Computed values

DFT (r2SCAN) predicts that SrLa₂Te₂F₄ (I4/mmm, no. 139) has a ρ of 6.046 g/cm^3, a mean nearest-neighbour distance of 2.715 Å, an a-axis length of 4.244 Å, a lattice parameter c of 21.25 Å and a ⟨dNN⟩ (Te site, 13-fold coordination) of 3.502 Å.

DFT (r2SCAN) predicts that Ti₄Pt₄SnSi₃ (I4̄2m, no. 121) has a ρ of 9.264 g/cm^3, a mean nearest-neighbour distance of 2.533 Å, an a-axis length of 5.949 Å, a lattice parameter c of 11.90 Å and a ⟨dNN⟩ (Sn site, 4-fold coordination) of 2.672 Å.

DFT (r2SCAN) gives Ru4SnN2O (P-6m2) a ρ of 9.793 g/cm^3, a mean nearest-neighbour distance of 2.193 Å, an a-axis length of 3.160 Å, a lattice parameter c of 11.12 Å and an average distance from the Ru site to the atoms in its nearest-neighbour shell of 2.188 Å.

DFT (r2SCAN) predicts that Sr₂Cu₂CdO₂S₂ (I4/mmm, no. 139) has a ρ of 5.523 g/cm^3, a mean nearest-neighbour distance of 2.381 Å, an a-axis length of 4.231 Å, a lattice parameter c of 17.16 Å and a ⟨dNN⟩ (Cd site, 4-fold coordination) of 2.115 Å.

DFT (r2SCAN) predicts that LaNiZnGa (R3m, no. 160) has a ρ of 6.972 g/cm^3, a mean nearest-neighbour distance of 2.584 Å, an a-axis length of 4.233 Å, a lattice parameter c of 15.32 Å and a ⟨dNN⟩ (Ga site, 6-fold coordination) of 2.525 Å.

DFT (r2SCAN) predicts that Al2AgCu5 (P4/mmm) has a ρ of 7.742 g/cm^3, a mean nearest-neighbour distance of 2.579 Å, an a-axis length of 3.780 Å, a lattice parameter c of 7.200 Å and a ⟨dNN⟩ (Al site, 12-fold coordination) of 2.631 Å.

DFT (r2SCAN) predicts that ordered HgSe₀.₅Te₀.₅ (I4̄2d, no. 122) has a ρ of 7.758 g/cm^3, a mean nearest-neighbour distance of 2.732 Å, an a-axis length of 6.387 Å, a lattice parameter c of 12.76 Å and a ⟨dNN⟩ (Hg site, 4-fold coordination) of 2.766 Å.

DFT (r2SCAN) gives Sc₅AuS₈ (F4̄3m, no. 216) a ρ of 3.676 g/cm^3, a mean nearest-neighbour distance of 2.488 Å, an a-axis length of 10.70 Å and a ⟨dNN⟩ (Au site, 4-fold coordination) of 2.478 Å.

DFT-PBEsol predicts that Sc₆NiPd₂Zn₃ (Cmmm, no. 65) has a ρ of 5.885 g/cm^3, a mean nearest-neighbour distance of 2.790 Å, an a-axis length of 4.621 Å, a cell parameter along the b axis of 13.87 Å, a lattice parameter c of 6.496 Å and a Pd–neighbour distance averaged over the 8 closest atoms of 2.808 Å.

DFT (r2SCAN) predicts that K3Au3P2 (R-3m) has a ρ of 5.959 g/cm^3, a mean nearest-neighbour distance of 2.765 Å, an a-axis length of 6.164 Å, a lattice parameter c of 19.57 Å and a ⟨dNN⟩ (Au site, 2-fold coordination) of 2.402 Å.

DFT (r2SCAN) predicts that W3B2 (P4/mbm) has a ρ of 16.59 g/cm^3, a mean nearest-neighbour distance of 2.225 Å, an a-axis length of 6.031 Å, a lattice parameter c of 3.155 Å and an average distance from the W site to the atoms in its nearest-neighbour shell of 2.504 Å.

DFT (r2SCAN) predicts that HfZrMoPt (P4mm, no. 99) has a ρ of 12.76 g/cm^3, a mean nearest-neighbour distance of 2.858 Å, an a-axis length of 3.350 Å, a lattice parameter c of 6.500 Å and a ⟨dNN⟩ (Pt site, 8-fold coordination) of 2.894 Å.

hybrid DFT (HSE06) predicts that SrCu₂Te₂ (I4/mmm, no. 139) has a ρ of 6.264 g/cm^3, a mean nearest-neighbour distance of 2.847 Å, an a-axis length of 4.189 Å, a lattice parameter c of 14.20 Å and a ⟨dNN⟩ (Te site, 4-fold coordination) of 2.683 Å.

DFT (r2SCAN) gives TaPt (Pmma, no. 51) a ρ of 19.28 g/cm^3, a mean nearest-neighbour distance of 2.789 Å, an a-axis length of 4.646 Å, a cell parameter along the b axis of 2.789 Å, a lattice parameter c of 4.999 Å and a ⟨dNN⟩ (Ta site, 12-fold coordination) of 2.844 Å.

DFT (r2SCAN) predicts that Ba₄Mg₂AgAuSn₄ (Imm2, no. 44) has a ρ of 5.634 g/cm^3, a mean nearest-neighbour distance of 3.084 Å, an a-axis length of 4.856 Å, a cell parameter along the b axis of 19.77 Å, a lattice parameter c of 8.457 Å and a ⟨dNN⟩ (Ag site, 3-fold coordination) of 2.826 Å.

DFT (r2SCAN) predicts that hexagonal MnPtGa (P6₃/mmc, no. 194) has a ρ of 11.72 g/cm^3, a mean nearest-neighbour distance of 2.597 Å, an a-axis length of 4.319 Å, a lattice parameter c of 5.611 Å and a ⟨dNN⟩ (Mn site, 14-fold coordination) of 2.853 Å. Experimentally, it has a = 4.331, c = 5.574 Å (300 K, neutron powder diffraction).

DFT (r2SCAN) gives ordered Rb₁.₂₅K₀.₇₅S (Pm, no. 6) a ρ of 2.776 g/cm^3, a mean nearest-neighbour distance of 3.224 Å, an a-axis length of 8.186 Å, a cell parameter along the b axis of 5.042 Å, a lattice parameter c of 9.753 Å and a ∠(a, c) of the conventional cell of 90.40 deg.

DFT (r2SCAN) predicts that CuAuCdSnTe4 (I-4) has a ρ of 6.567 g/cm^3, a mean nearest-neighbour distance of 2.658 Å, an a-axis length of 6.358 Å, a lattice parameter c of 12.54 Å and a ⟨dNN⟩ (Sn site, 4-fold coordination) of 2.813 Å.

DFT (r2SCAN) gives RuPd (P3̄m1, no. 164) a ρ of 12.11 g/cm^3, a mean nearest-neighbour distance of 2.638 Å, an a-axis length of 2.734 Å, a lattice parameter c of 8.790 Å and a ⟨dNN⟩ (Pd site, 12-fold coordination) of 2.755 Å.

hybrid DFT (HSE06) predicts that ZnSc₂GeN₄ (I4̄, no. 82) has a ρ of 4.586 g/cm^3, a mean nearest-neighbour distance of 1.955 Å, an a-axis length of 4.685 Å, a lattice parameter c of 9.368 Å and a ⟨dNN⟩ (Ge site, 4-fold coordination) of 1.878 Å.

DFT-PBEsol gives EuMn₂P₂ (P3̄m1, no. 164) a ρ of 6.586 g/cm^3, a mean nearest-neighbour distance of 2.368 Å, an a-axis length of 3.744 Å, a lattice parameter c of 6.725 Å and a ⟨dNN⟩ (P site, 4-fold coordination) of 2.262 Å.

DFT (r2SCAN) gives Mg4Zn3CdIn4 (P-43m) a ρ of 5.339 g/cm^3, a mean nearest-neighbour distance of 2.777 Å, an a-axis length of 6.456 Å, a Zn–neighbour distance averaged over the 8 closest atoms of 2.770 Å and a Cd–neighbour distance averaged over the 8 closest atoms of 2.875 Å.

DFT (r2SCAN) gives LaZr₃N₄ (Cmmm, no. 65) a ρ of 7.260 g/cm^3, a mean nearest-neighbour distance of 2.310 Å, an a-axis length of 6.789 Å, a cell parameter along the b axis of 9.512 Å, a lattice parameter c of 3.319 Å and a ⟨dNN⟩ (La site, 6-fold coordination) of 2.512 Å.

DFT (r2SCAN) gives MgYScAu₂ (I4̄m2, no. 119) a ρ of 8.241 g/cm^3, a mean nearest-neighbour distance of 2.850 Å, an a-axis length of 4.199 Å, a lattice parameter c of 12.62 Å and a ⟨dNN⟩ (Au site, 5-fold coordination) of 2.753 Å.